First-principles data

VTa4MoC6 [No. 164] by r²SCAN+D3(BJ)-ATM -> volume 11 Å³/atom
ordered Cs1.25K0.75S0.5Se0.5 [No. 8], +2.4% uniaxial strain along [100] by GGA-PBEsol -> volume 42 Å³/atom
Mn3Si (trimanganese silicide) [No. 194] by GGA-PBEsol (remark: not the ground state) -> volume 11 Å³/atom; vs observed: Mn3Si (Fm-3m): volume 11.67 Å³/atom (diffraction)
In2PSb [I-42d] by optB88-vdW -> volume 32 Å³/atom